Compound & Symmetry & Case & Theory & Remark & Result & measured \\
\hline
Mg2CdGe4O7 & R3m & - & r2SCAN meta-GGA & - & crystal density 4.287 g/cm³; average nearest-neighbour interatomic distance 1.989 Å; lattice parameter a 3.192 Å; lattice parameter c 74.20 Å; Ge-site bond length averaged over the 4 nearest neighbours 2.239 Å & - \\
ordered In$_{0.875}$Ga$_{0.125}$P$_{0.25}$As$_{0.75}$ & Pmm2 & - & r2SCAN meta-GGA & - & average volume per atom 27 Å3/atom & - \\
CuCl2 & - & sheet, +2.4% uniaxial strain in its plane, at right angles to a shortest lattice vector & r2SCAN meta-GGA & - & electron affinity (EA) 6.3 eV & - \\
Ti2Rh & I4/mmm & +3% uniaxial strain along [001] & MS-PBEl & - & density of electronic states g(E) within roughly 0.2 eV on either side of the Fermi level 0.446 states/eV per atom; average electron speed at the Fermi level 4.293 10⁵ m/s; strain-induced change in total energy 6.626 meV atom⁻¹; uniaxial stress (tension positive) 4.441 GPa & - \\
lanthanum nickel titanium oxide La$_{2}$NiTiO$_{6}$ & R-3 & - & CHGNet 0.3.0 (machine-learned potential) & not the ground state & incompressibility 153 GPa & - \\
barium lanthanum iridium oxide Ba$_{2}$LaIrO$_{6}$ & C2/m & ε$_{biax}$ = +0.5% in the (001) plane & r2SCAN meta-GGA & - & density of electronic states g(E) within roughly 0.2 eV on either side of the Fermi level 0.358 states/eV per atom; spin polarization ratio near the Fermi energy -100 %; largest atomic spin magnetic moment 1.201 Bohr magnetons; strain-induced change in total energy 0.277 meV atom⁻¹; average in-plane stress (σ$_{xx}$ + σ$_{yy}$)/2 (tensile > 0) 0.708 GPa & - \\
ordered PuAs$_{0.75}$P$_{0.25}$ & Pm-3m & - & DFT (PBEsol) & - & density of electronic states g(E) within roughly 0.2 eV on either side of the Fermi level 3.541 states/eV per atom; spin polarization ratio near the Fermi energy 97.40 %; largest atomic spin magnetic moment 4.630 Bohr magnetons & - \\
LaFBr$_{2}$ & R3m & at the lattice parameters of LaFI$_{2}$ & rev-vdW-DF2 & doubtful & effective mass of electrons 2.92 m₀ & - \\
Ag3CuSe2 & R32 & -0.5% biaxial strain in the (11-20) plane & BEEF-vdW & - & density of electronic states g(E) within roughly 0.2 eV on either side of the Fermi level 0.066 states/eV per atom; strain-induced change in total energy 0.281 meV atom⁻¹; average in-plane stress (σ$_{xx}$ + σ$_{yy}$)/2 (tensile > 0) -0.371 GPa & - \\
barium bismuth tantalum oxide Ba$_{2}$BiTaO$_{6}$ & Pmm2 & - & HSE06 hybrid DFT & - & computed E$_{g}$ 2.7 eV & Ba2BiTaO6 (R-3): band gap = 3.2 eV (film, 40 nm, optical absorption) \\
rubidium rhenium oxide Rb$_{3}$ReO$_{4}$ & Imm2 & - & MACE-MPA-0+D3(BJ) (machine-learned potential) & - & average volume per atom 22 Å3/atom & - \\
ordered Cs$_{0.5}$Rb$_{0.5}$CaP & P4mm & - & r2SCAN meta-GGA & - & harmonic average of the effective mass of holes over crystal directions 0.950 m₀ & - \\
Sr4Al6O12S & I-43m & - & r2SCAN meta-GGA & - & enthalpy of formation -3.3 eV/atom & - \\
Mg-Mn-Co-Pt compound MgMnCoPt & F-43m & at the lattice parameters of MgMnRhPt & r2SCAN+rVV10 & - & density of electronic states g(E) within roughly 0.2 eV on either side of the Fermi level 0.792 states/eV per atom; average electron speed at the Fermi level 2.956 10⁵ m/s; spin polarization ratio near the Fermi energy -57.98 %; largest atomic spin magnetic moment 3.833 Bohr magnetons & - \\
hafnium platinum sulfide Hf$_{2}$PtS$_{6}$ & P-3m1 & - & r2SCAN+D3(BJ) & - & lattice parameter a 3.590 Å; lattice parameter c 16.95 Å; crystal density 6.535 g/cm³; average nearest-neighbour interatomic distance 2.484 Å & - \\
lead cadmium sulfide Pb$_{2}$CdS$_{3}$ & I4/mmm & ε$_{biax}$ = +1.5% in the (110) plane & DSH & - & computed E$_{g}$ 1.0 eV & - \\